{"compound": "ReCrSr2O6", "space_group": "#225", "system": "under biaxial strain of -2.4% in the (111) plane", "method": "DFT-PBEsol", "remark": "doubtful", "net magnetic moment [μB/atom]": 0.10, "measured": "ReCrSr2O6 (Fm-3m): saturation moment per atom = 0.129 μB (film, magnetometry)"}
{"compound": "Ni3AuAg2", "space_group": "P-3m1", "method": "DFT-PBE", "volume [Å³/atom]": 14.3}